Simulation summary

SrGaAlTe4 (No. 125) by r²SCAN => volume 34 Å³ per atom
GaVO4 (Cmcm) by PBEsol => volume 12 Å³ per atom
Pd3Si (No. 12) by PBEsol => volume 14 Å³ per atom
TiRh5 (Cmmm) by HSE06 => volume 14 Å³ per atom
TaCu2Al (No. 65) by r²SCAN => volume 14 Å³ per atom
InGa2P2Sb (No. 8) by r²SCAN => volume 25 Å³ per atom
LaRuBN (No. 129) by LDA => volume 13 Å³ per atom
beta-Sn (I41/amd), +1.2% biaxial strain in the (100) plane by MS1 => volume 27 Å³ per atom; vs experiment: unstrained Sn (I41/amd): volume = 27.05 Å³/atom (diffraction)